Simulation summary

HSE06 predicts that h-Al2Ti (-1% biaxial strain in the (100) plane) has a calculated energy band gap of 0.00 eV.

Experimentally, unstrained TaNO (C2/m) has a smallest direct gap of 2.59 eV (powder, optical). LC-ωPBE gives TaNO (space group I41md) (-1.5% biaxial strain in the (001) plane) a calculated min. direct gap of 8.327 eV, a total energy per atom referenced to zero strain of 7.383 meV atom⁻¹ and a mean in-plane stress σ_∥ (positive = tensile) of -5.728 GPa.

PBEsol gives PtTa2 (space group I4/mcm) an elastic constant C33 of 517.4 GPa, an elastic constant C44 of 114.3 GPa, an intraband plasma frequency ω_p (isotropic average) of 3.594 eV, an in-plane Drude plasma frequency of 3.426 eV, an intraband plasma frequency ω_p (E ∥ c) of 3.909 eV and a product of resistivity and electron mean free path, averaged over directions of 14.92 10⁻¹⁶ Ω m².

PBEsol gives B4CO4 (space group I-4) an elastic constant C13 of 139.7 GPa, an elastic constant C33 of 461.3 GPa, an elastic constant C44 of 278.8 GPa, a Poisson's ratio (Voigt–Reuss–Hill average) of 0.166, a longitudinal sound speed in the polycrystalline material of 12.94 km s⁻¹ and an aggregate shear-wave velocity V_S of 8.192 km s⁻¹.

r2SCAN predicts that Ga2InScN4 (space group P3m1) (at 3 GPa) (remark: without LO-TO splitting) has a highest Γ-point phonon frequency of 709 1/cm.

PBEsol+D3 gives Al2Ag2Sr (space group I4/mmm) a DOS near E_F (about ±0.2 eV) of 0.484 states/eV per atom.

PET-MAD-S 1.6 (machine-learned potential) predicts that SrSiO3 (space group Pm-3m) (-2.4% uniaxial strain along [110], other dimensions held) has a total energy per atom referenced to zero strain of 8.991 meV atom⁻¹ and a uniaxial stress σ (positive in tension) of -12.52 GPa.

r2SCAN predicts that Li4HF3 (space group Pm-3m) (+1.5% shear strain between [110] and [001]) (remark: without LO-TO splitting) has a highest Γ-point phonon frequency of 987 1/cm.